{"compound": "tetragonal In2GeS4", "space_group": "#119", "system": "at 8 GPa", "method": "DFT (LDA)", "density of electronic states g(E) within roughly 0.2 eV on either side of the Fermi level [states/eV per atom]": 0.181}
{"compound": "Ni (nickel)", "system": "+1.5% uniaxial strain along [111]", "measured": "unstrained Ni (Fm-3m): ordered moment = 0.62 μB (for Ni, neutron scattering)", "method": "OFR2", "density of electronic states g(E) within roughly 0.2 eV on either side of the Fermi level [states/eV per atom]": 1.485, "average band velocity magnitude at E_F [10⁵ m/s]": 3.020, "spin polarization near E_F [%]": -78.27, "largest on-site spin moment [μB]": 0.680, "E_strained − E_unstrained [meV/atom]": 2.656, "uniaxial tensile stress (negative in compression) [GPa]": 5.233}
{"compound": "RhPt5Cu4", "space_group": "P4/mmm", "method": "DFT-r2SCAN", "ΔE_f [eV atom⁻¹]": -0.1}
{"compound": "orthorhombic Mg4CuS5", "space_group": "#71", "method": "MACE-MPA-0 (machine-learned potential)", "V/N [Å^3/atom]": 17}
{"compound": "wurtzite InAs", "space_group": "P63mc", "measured": "InAs (F-43m): bulk modulus = 58 GPa (300 K)", "method": "PET-OMat-S+D3(BJ) (machine-learned potential)", "B_0 [GPa]": 53}
{"compound": "orthorhombic PbSiCSn", "space_group": "#25", "method": "DFT-PBEsol", "remark": "doubtful", "density of electronic states g(E) within roughly 0.2 eV on either side of the Fermi level [states/eV per atom]": 0.319}
{"compound": "monoclinic C10H8BrN3O2", "space_group": "#11", "system": "+2% biaxial strain in the (001) plane", "method": "HSE06+D3(BJ)", "calculated minimum direct band gap [eV]": 3.407}
{"compound": "SnC2Si13", "space_group": "P-42m", "method": "DFT-PBEsol", "density of electronic states g(E) within roughly 0.4 eV on either side of the Fermi level [states/eV per atom]": 0.158, "shear modulus (VRH average) [GPa]": 60.70, "VRH Young's modulus [GPa]": 152.3, "elastic stiffness constant C11 [GPa]": 166.5, "elastic stiffness constant C12 [GPa]": 73.14, "elastic stiffness constant C13 [GPa]": 72.26}
{"compound": "orthorhombic UB2C", "method": "PET-OMat-S (machine-learned potential)", "ΔE_f [eV atom⁻¹]": -0.4}
{"compound": "tetragonal RuIr6Ni", "space_group": "#123", "method": "DFT-HSE06", "density of electronic states g(E) within roughly 0.2 eV on either side of the Fermi level [states/eV per atom]": 0.709}
{"compound": "trigonal Cd6S5Se", "space_group": "#157", "method": "DFT-PBEsol", "hole eff. mass (directional harmonic avg.) [m₀]": 0.292}
{"compound": "monoclinic CsNa2TaSe3O", "space_group": "#8", "system": "at 2 GPa", "method": "DFT-HSE06", "longest O–neighbour distance in the first coordination sphere [Å]": 1.781, "volumetric change [%]": -10.12}
{"compound": "Nb3Ni2", "space_group": "P63/mmc", "system": "on the lattice of Nb3Pt2", "method": "DFT-PBEsol", "elastic stiffness constant C33 [GPa]": 121.9, "elastic stiffness constant C44 [GPa]": 42.67, "polycrystalline Poisson's ratio ν (Hill average)": 0.354, "longitudinal sound speed in the polycrystalline material [km/s]": 4.151, "polycrystalline transverse sound velocity [km/s]": 1.973, "θ_D^el [K]": 247.9}
{"compound": "orthorhombic Cu2CrSiSe4", "space_group": "#31", "method": "MACE-MPA-0 (machine-learned potential)", "B_0 [GPa]": 60}
{"compound": "KBi2NbO6", "space_group": "C2/m", "method": "SevenNet-0 (machine-learned potential)", "V/N [Å^3/atom]": 16}
{"compound": "Rb2MoOCl5", "space_group": "I4mm", "system": "+1% biaxial strain in the (110) plane", "method": "SevenNet-l3i5 (machine-learned potential)", "E_strained − E_unstrained [meV/atom]": 0.283, "average in-plane stress (σ_xx + σ_yy)/2 (tensile > 0) [GPa]": 0.150}
{"compound": "tetragonal Sc4ZrFe5", "space_group": "#123", "system": "at 4 GPa", "method": "MS-PBEl", "total magnetic moment per atom [μB per atom]": 0.4}
{"compound": "Al2PAs", "space_group": "R3m", "system": "-0.8% biaxial strain in the (10-10) plane", "method": "DFT-HSE06", "longest Al–neighbour distance in the first coordination sphere [Å]": 2.441, "out-of-plane strain normal to (10-10) [%]": 0.527}
{"compound": "Tl5Br4I", "space_group": "C2/m", "system": "+1.5% biaxial strain in the (001) plane", "method": "GW (G₀W₀@PBEsol)", "calculated minimum direct band gap [eV]": 3.082}
{"compound": "monoclinic Au3Cu4In2", "space_group": "#12", "method": "SevenNet-l3i5 (machine-learned potential)", "V/N [Å^3/atom]": 16}
{"compound": "W2VS4Se2", "space_group": "P3m1", "system": "spins ferromagnetic", "method": "rev-vdW-DF2", "unit cell dimension a [Å]": 3.207, "unit cell dimension c [Å]": 19.32, "calculated density [g/cc]": 6.802, "mean NN distance [Å]": 2.438}
{"compound": "cubic MgCr5Se8", "space_group": "#216", "method": "DFT-HSE06", "remark": "doubtful: it includes the strain energy of another functional's geometry", "ΔE_f [eV atom⁻¹]": -0.9}
{"compound": "orthorhombic Sn2CuO3", "space_group": "#59", "method": "SCAN", "remark": "doubtful: it includes the strain energy of another functional's geometry", "ΔE_f [eV atom⁻¹]": -1.1}
{"compound": "orthorhombic MgHF", "space_group": "#31", "method": "DFT-HSE06", "V/N [Å^3/atom]": 11}
{"compound": "trigonal HfSnPtS6", "space_group": "#162", "method": "rev-vdW-DF2", "hole eff. mass (directional harmonic avg.) [m₀]": 1.041, "energy relative to the ordered P312 structure [meV/atom]": -43.35}
{"compound": "orthorhombic ordered PbS0.75Se0.25", "space_group": "#38", "method": "M05", "calculated VBM–CBM gap [eV]": 2.1}
{"compound": "monoclinic ordered Zr0.5Ti0.5O2", "space_group": "#13", "method": "DFT-PBEsol", "electron effective mass [m₀]": 1.84}
{"compound": "hexagonal La12PdAuIn4", "space_group": "#189", "system": "-2.25% biaxial strain in the (0001) plane", "method": "BLYP", "density of electronic states g(E) within roughly 0.4 eV on either side of the Fermi level [states/eV per atom]": 1.326}
{"compound": "monoclinic Fe2PdMn6", "space_group": "#12", "system": "+1.6% biaxial strain in the (001) plane, other dimensions held", "method": "DFT-PBEsol", "remark": "not the ground state; doubtful", "mean NN distance [Å]": 2.415, "minimum distance from Mn to its nearest neighbors [Å]": 2.375, "longest Mn–neighbour distance in the first coordination sphere [Å]": 2.776}
{"compound": "MgAg2TeSe4", "space_group": "Imma", "system": "+1% biaxial strain in the (010) plane", "method": "DFT-HSE06", "calculated VBM–CBM gap [eV]": 0.0}
{"compound": "V3RhPt4", "space_group": "Amm2", "system": "at 12 GPa", "method": "DFT-r2SCAN", "unit cell dimension a [Å]": 4.327, "b lattice parameter [Å]": 5.338, "unit cell dimension c [Å]": 9.407, "calculated density [g/cc]": 15.84, "mean NN distance [Å]": 2.637, "minimum distance from Pt to its nearest neighbors [Å]": 2.629}
{"compound": "rhombohedral CdZn4S2Se3", "space_group": "#160", "system": "+2.4% biaxial strain in the (0001) plane, other dimensions held", "method": "DFT-r2SCAN", "electron effective mass [m₀]": 0.14}